[r2SCAN+rVV10 shifted to the HSE06 gap] S5I2O18 (space group C2/c, No. 15): real part of the refractive index for E ∥ b at 589 nm = 1.74, refractive index n at 41° from [100] (λ = 589 nm) = 1.83, 589 nm refractive index for polarization 27° off the c-axis = 1.95
[r2SCAN meta-GGA] Na2Zn2O3 (space group P2_1/c, No. 14): elastic constant C11 = 140 GPa, elastic constant C12 = 53.4 GPa, elastic constant C13 = 49.6 GPa, elastic constant C22 = 117 GPa, elastic constant C23 = 71.3 GPa, elastic constant C33 = 134 GPa
[r2SCAN with spin–orbit coupling] CuAsO4 (space group C2/c, No. 15): valence-band spin splitting Δv = 0.00 meV, valence-band spin-splitting coefficient α = 0.00 eV Å, conduction band spin-splitting energy = 0.00 meV, conduction-band spin-splitting coefficient α = 0.00 eV Å
[r2SCAN meta-GGA] La2AuZn3Al4 (space group P-4m2, No. 115): reflectance at a wavelength of 450 nm = 54 %, reflectance at a wavelength of 550 nm = 57 %, reflectance at a wavelength of 633 nm = 58 %, reflectance at a wavelength of 650 nm = 57 %
[r2SCAN meta-GGA] YPt2In7 (space group I4/mmm): real dielectric function ε1(633 nm) = -4.3, imaginary part of the dielectric constant at a wavelength of 633 nm = 26
[r2SCAN meta-GGA] triclinic K2Cr2O7: volume = 16.4 Å^3/atom; vs observed: volume 16.50 Å³/atom (296 K, diffraction)
[r2SCAN+U] Ag2NiO3 (space group P-3m1, No. 164): average Bader volume per Ag atom = 14.1 Å^3, average Bader volume per Ni atom = 8.3 Å^3, average Bader volume per O atom = 10.3 Å^3
[r2SCAN meta-GGA] NaAuS3 (space group C2/c, No. 15): energy spacing of the two uppermost valence bands = 0.47 eV
[HSE06 hybrid DFT] Li2CrTc3O8 (space group R3m, No. 160): highest Cr on-site moment magnitude within atom-centered spheres = 2.48 Bohr magnetons, highest Tc on-site moment magnitude within atom-centered spheres = 0.45 Bohr magnetons
[HSE06 hybrid DFT] K2Zn4Mn2Si4O15 (space group Imm2, No. 44): theoretical energy band gap = 3.18 eV
[r2SCAN+rVV10] MnCr2GeTe6 (space group R3): density of states at the Fermi energy including spin-orbit interaction = 0.29 per eV per atom
[r2SCAN+rVV10] K3NaNp2Te6 (space group C2/m): absolute value of the spin moment μS at the Np site (SOC included) = 3.10 Bohr magnetons
[HSE06 hybrid DFT] Be2Sn2As3P (space group C2, No. 5): theoretical energy band gap = 1.36 eV
[r2SCAN+U+rVV10 shifted to the HSE06 gap] C2H9CoNO7P2 (space group P-1, No. 2): 589 nm refractive index for polarization 43° off the c-axis = 1.64, index of refraction at 589 nm along a principal axis tilted 25° from b = 1.66, refractive index n at 12° from [100] (λ = 589 nm) = 1.67
[r2SCAN+U shifted to the HSE06 gap] V(OH)F (space group P2_12_12_1, No. 19): direct absorption edge (α = 1 μm⁻¹) = 4.51 eV, theoretical absorption onset energy minus bandgap = 1.08 eV, direct absorption edge (α = 10 μm⁻¹) = 5.19 eV, coefficient of direct absorption for 589 nm light = 0.00 per μm, maximum theoretical PV efficiency for a 0.5-micrometer-thick absorber (direct absorption only) = 0.1 %
[r2SCAN+rVV10 shifted to the HSE06 gap] C2H12B2N2 (space group P2_1/c, No. 14): direct absorption edge (α = 1 μm⁻¹) = 7.91 eV, theoretical absorption onset energy minus bandgap = 0.29 eV, direct absorption edge (α = 10 μm⁻¹) = 8.05 eV, coefficient of direct absorption for 589 nm light = 0.00 per μm, maximum theoretical PV efficiency for a 0.5-micrometer-thick absorber (direct absorption only) = 0.0 %